compound & symmetry & system & measured & method & remark & result \\
\hline
Al2B4N5Sb & R3 & - & - & PET-OMAD-S (machine-learned potential) & - & bulk modulus 181 GPa \\
Cu2SiTe2S & Cm & - & - & r2SCAN+D4 & - & volume 22.5 Å³/atom \\
PbZn2HgSe2Te2 & Cm & - & - & DFT (PBEsol) & - & energy of formation -0.32 eV/atom \\
MgPdTe & F-43m & - & - & r2SCAN meta-GGA & - & density 6.676 g/cm³; mean distance to the nearest neighbour 2.753 Å; lattice constant a 6.358 Å; mean distance from the Mg site to its 4 nearest neighbours 2.753 Å \\
Nb3W5 & Im-3m & - & - & r2SCAN+rVV10 & - & density of states within about 0.2 eV of the Fermi level 0.450 states/eV per atom \\
zinc-blende Sn0.5Ge0.5 & - & (110) in-plane biaxial strain of -1.5% & - & PET-MAD-S 1.6 (machine-learned potential) & - & energy relative to the unstrained cell 3.667 meV/atom; mean in-plane stress, positive in tension -1.376 GPa \\
PbGe5P6 & Cm & - & - & r2SCAN+D3(BJ) & without LO-TO splitting & top optical phonon 382 cm-1 \\
FeNiF6 & R-3 & - & - & DFT (PBEsol) & - & elastic constant C13 28.22 GPa; elastic constant C33 112.8 GPa; elastic constant C44 46.33 GPa; largest spin moment on one atom 3.448 μB; Poisson's ratio (Hill average) 0.106; longitudinal speed of sound in a polycrystal 4.358 km/s \\
CsKWO2F4 & Cm & - & - & r2SCAN+D3(BJ)-ATM & - & mean electronic relative permittivity 2.444; long-wavelength refractive index (mean over directions) 1.563 \\
Ca3CuSn2 & P4/mmm & - & - & WC & - & density of states within about 0.2 eV of the Fermi level 0.476 states/eV per atom \\
B4P3Sb & Amm2 & +1.5% strain applied along the [100] axis & - & GLLB-SC & - & computed smallest direct gap 0.945 eV \\
HP-clinoenstatite magnesium metasilicate & - & at 4 GPa & MgSiO3 (Pbca) at ambient pressure: volume 10.39 Å³/atom (diffraction) & r2SCAN meta-GGA & - & volume 9.8 Å³/atom \\
TaW4 & I4/m & - & - & r2SCAN+SOC & - & energy of formation -0.08 eV/atom \\
ordered La3GeSe0.5S1.5 & C2 & - & - & DFT (PBEsol) & - & density of states within about 0.4 eV of the Fermi level 0.385 states/eV per atom; shear modulus (Hill average) 41.09 GPa; Young's modulus (Hill average) 104.0 GPa; highest zone-centre vibration of the computed cell 237.4 cm⁻¹; energy of mixing from La3GeSe2 and La3GeS2 in the Immm structure 2.828 meV/atom; Poisson's ratio (Hill average) 0.265 \\
cesium strontium iodide & Cmcm & - & - & r2SCAN meta-GGA & - & lowest optical phonon at the zone centre (negative if imaginary) 26.83 cm⁻¹; mean electronic relative permittivity 3.132; long-wavelength refractive index (mean over directions) 1.770 \\
NbMnFeSn & F-43m & - & - & r2SCAN meta-GGA & - & density 9.410 g/cm³; mean distance to the nearest neighbour 2.644 Å; lattice constant a 6.105 Å; mean distance from the Nb site to its 8 nearest neighbours 2.644 Å \\
KLaGe2O6 & Imm2 & - & - & PBEsol+U & - & volume 11.0 Å³/atom \\
Pt6Zn2N & P4/mmm & - & - & DFT (PBEsol) & - & density of states within about 0.2 eV of the Fermi level 0.505 states/eV per atom; shear modulus (Hill average) 38.71 GPa; Young's modulus (Hill average) 109.8 GPa; elastic constant C11 310.3 GPa; elastic constant C12 191.5 GPa; elastic constant C13 189.4 GPa \\
HfZrSnSe6 & R3 & - & - & PET-MAD-S 1.6 (machine-learned potential) & doubtful: it includes the strain energy of another functional's geometry & energy of formation -1.14 eV/atom \\
CuCdGaS3 & Cm & - & - & PET-OMAD-S (machine-learned potential) & - & lowest optical phonon at the zone centre (negative if imaginary) 57.17 cm⁻¹ \\
AuRhCuZn & F-43m & - & - & SCAN+rVV10 & - & density of states within about 0.2 eV of the Fermi level 0.206 states/eV per atom; mean Fermi velocity 8.423 10⁵ m/s \\
Sc2PdAg & P4/mmm & - & - & DFT (PBEsol) & - & lowest optical phonon at the zone centre (negative if imaginary) 88.93 cm⁻¹; resistivity from phonons at 300 K (in the basal plane) 17.99 μΩ cm; resistivity from phonons at 300 K (along c) 19.05 μΩ cm; electron-phonon coupling constant λ 0.465; electrons' mean free path at 300 K 4.657 nm \\
CsKRb2Br4F4 & Amm2 & - & - & SevenNet-0 (machine-learned potential) & - & volume 29.1 Å³/atom \\
CsRbTe & P4/nmm & (001) in-plane biaxial strain of -3% & - & PBEsol+D3(BJ)-ATM & - & lowest optical phonon at the zone centre (negative if imaginary) 39.31 cm⁻¹; mean electronic relative permittivity 3.725; long-wavelength refractive index (mean over directions) 1.930; birefringence (extraordinary less ordinary index) 0.022 \\
RaPbSO6 & P312 & - & - & HISS+SOC & - & lowest optical phonon at the zone centre (negative if imaginary) 80.50 cm⁻¹ \\
Nb3Mo3Pt2 & R32 & - & - & r2SCAN meta-GGA & - & energy of formation -0.31 eV/atom \\
AuIrS2 & R-3m & - & - & TPSS & doubtful: it includes the strain energy of another functional's geometry & energy of formation -0.20 eV/atom \\
Y2Pt6B & Fm-3m & - & - & optB86b-vdW & doubtful: it includes the strain energy of another functional's geometry & energy of formation -0.99 eV/atom \\
Ta4ZnGeC2 & P-6m2 & - & - & DFT (PBEsol) & - & volume 14.0 Å³/atom \\
Ag2AlBS4 & I-4 & -0.75% biaxial strain in the (001) plane & - & MACE-MPA-0 (machine-learned potential) & - & volume 18.9 Å³/atom \\
SrAgIn & C2/m & - & - & HSE06 hybrid DFT & - & computed band gap 0.00 eV \\
HfRuCu4 & F-43m & - & - & DFT (PBEsol) & - & density of states within about 0.2 eV of the Fermi level 0.930 states/eV per atom; shear modulus (Hill average) 67.38 GPa; Young's modulus (Hill average) 181.1 GPa; elastic constant C11 306.8 GPa; elastic constant C12 137.1 GPa; elastic constant C44 57.72 GPa \\